CeFeGe3 (I4mm) (at 5 GPa) was studied in DFT-PBEsol, where its atomic volume equals 16.9 Å³/atom.
Within DFT-r2SCAN, CdMg6S7 (R3m) is found to have an atomic volume of 23.1 Å³/atom.
Within DFT-PBEsol, Nb3Ru4Al (Cmmm) is found to have an atomic volume of 14.9 Å³/atom.
In2SeCl4 (I4/mmm) was studied in DFT-r2SCAN, where its atomic volume equals 31.1 Å³/atom.
Within DFT-PBEsol, Ca2MnO3 (Immm) is found to have an atomic volume of 12.3 Å³/atom.
Within DFT (LDA), Se (Cmme) is found to have an atomic volume of 26.7 Å³/atom. As measured, Se (P21/c) has a volume of 28.47 Å³/atom (173 K, diffraction).
Within DFT-PBEsol, Ga2Al3PSb4 (R3m) is found to have an atomic volume of 27.0 Å³/atom.
CaIrGaZn (R3m) was studied in optB88-vdW, where its atomic volume equals 20.8 Å³/atom.
Ti2Si2TeSe (P4mm) was studied in r2SCAN-L (remark: doubtful: it relaxed to a cell whose proportions differ from the given one's by over 8%), where its atomic volume equals 19.1 Å³/atom.
Within WC, Ta2Co3Cu (R-3m) is found to have an atomic volume of 12.5 Å³/atom.
Within rVV10, Zr3S3Se2Te (Cm) (-1.5% (001) biaxial strain) is found to have an atomic volume of 25.3 Å³/atom.
Sc3RuAg2 (P4/mmm) (+1% [001] uniaxial strain) was studied in DFT-PBEsol, where its atomic volume equals 18.2 Å³/atom.
Ga2Sb (P63/mmc) (+2.4% [0001] uniaxial strain) was studied in DFT-HSE06, where its atomic volume equals 22.2 Å³/atom.
Within DFT-PBEsol, Li2ZnSiS2Te2 (C2) is found to have an atomic volume of 22.8 Å³/atom.
Within CAM-B3LYP, HgZn3Se4 (R3m) is found to have an atomic volume of 24.7 Å³/atom.
Within DFT (LDA), GaAl2N3 (P-3m1) (pressurized to 2 GPa) is found to have an atomic volume of 8.4 Å³/atom.
Within vdW-DF-C09, CdZnS2 (R3m) is found to have an atomic volume of 22.3 Å³/atom.
Within DFT-PBEsol, Sc2ZrTe4 (Cmmm) is found to have an atomic volume of 26.7 Å³/atom.
Within MACE-MPA-0 (machine-learned potential), SrPbS2O8 (P-3m1) is found to have an atomic volume of 16.7 Å³/atom.
Within DFT-r2SCAN, Na2PbCdCl6 (R3) is found to have an atomic volume of 26.6 Å³/atom.
Within DFT-HSE06, LaZnSi (P4/nmm) is found to have an atomic volume of 23.3 Å³/atom.
Within DFT-r2SCAN, Zr5MoC2N4 (P-6m2) is found to have an atomic volume of 12.0 Å³/atom.
NbS2 (R-3m) (pressurized to 1.5 GPa) was studied in DFT (LDA), where its atomic volume equals 17.9 Å³/atom.
Zn3V2O8 (Cmce) was studied in DFT-PBEsol, where its atomic volume equals 11.0 Å³/atom.
Nb2N (R-3m) was studied in DFT-PBEsol, where its atomic volume equals 13.4 Å³/atom.
Within DFT-PBEsol, Sn8GeSi (I-4) is found to have an atomic volume of 31.9 Å³/atom.
Ba2SrMoO6 (Fm-3m) was studied in DFT-PBEsol, where its atomic volume equals 15.6 Å³/atom.
Within DFT-HSE06, CdHgS2 (I-42d) is found to have an atomic volume of 25.7 Å³/atom.
MoTa2VC2 (Pm) was studied in r2SCAN+SOC, where its atomic volume equals 12.7 Å³/atom.
Within PET-MAD-S 1.6 (machine-learned potential), Ti3Hf (P63/mmc) is found to have an atomic volume of 18.8 Å³/atom.
K3H2F (Immm) (pressurized to 3 GPa) was studied in DFT-r2SCAN, where its atomic volume equals 18.6 Å³/atom.
InAgSe2 (P2/m) was studied in PET-OMat-S (machine-learned potential), where its atomic volume equals 25.9 Å³/atom. In the lab, InAgSe2 (I-42d) shows a volume of 27.00 Å³/atom (diffraction).